Computed values

formula & symmetry & theory & volume [Å³/atom] & experiment \\
\hline
K2Cs2O & #63 & r²SCAN & 50 & - \\
Sn2AgPtZrTm & #160 & r2SCAN+rVV10 & 23 & - \\
TiLaN2 & #129 & r²SCAN & 14 & - \\
rocksalt magnesium sulfide & - & HSE06 & 18 & volume 17.61 Å³/atom (diffraction) \\
tetraarsenic trisulfide (As4S3) & #186 & r2SCAN+rVV10 & 31 & As4S3 (Pnma): volume 26.08 Å³/atom (diffraction) \\
W3LiO5N & #36 & r2SCAN+U & 11 & - \\
calcium carbonate (CaCO3) & #5 & r²SCAN & 12 & volume 12.37 Å³/atom (diffraction) \\
ScSbTe3 & #160 & r2SCAN+rVV10 & 31 & - \\
BeMgSe2 & #115 & r2SCAN+rVV10 & 21 & - \\
T1-pentamolybdenum trisilicide & - & r²SCAN & 14 & volume 14.17 Å³/atom (diffraction) \\
Ga3CuAs2Se2 & #115 & r²SCAN & 22 & - \\
K2F & #164 & r²SCAN & 33 & - \\
Bi2Mg5Sb8 & #98 & r2SCAN+rVV10 & 31 & - \\
MoNCl & #160 & HSE06+D3 & 14 & - \\
SnInS2 & #123 & r²SCAN & 24 & - \\
Be5Si2N6 & #8 & HSE06 & 8 & - \\